When LuScN2 [R3m] is calculated with r2SCAN, the mass per unit volume is 8.350 g/cm3, the mean nearest-neighbor separation is 2.303 angstrom, the cell parameter a is 3.268 angstrom, the cell parameter along the c axis is 63.98 angstrom and the mean bond length between the Lu site and its 6 nearest neighbours is 2.337 angstrom.
We ran HISS on Pb$_3$S$_4$Sn [P4/mmm] (remark: doubtful: differences from other cells or methods may come from unequal k-meshes, smearings or other settings) and found that its computed smallest valence-to-conduction band gap at the same k-point is 0.432 eV.
We ran HSE06 on HfInNbTi [P4mm] and found that its bulk modulus B is 117 GPa.
In the lab, As2Ba (Pc) shows a volume of 28.99 Å³/atom (diffraction). We ran PET-MAD-S 1.6 (machine-learned potential) on As$_2$Ba [C2/c] (remark: doubtful: it relaxed to a cell whose proportions differ from the given one's by over 8%) and found that its cell volume per atom is 29.0 Å3/atom.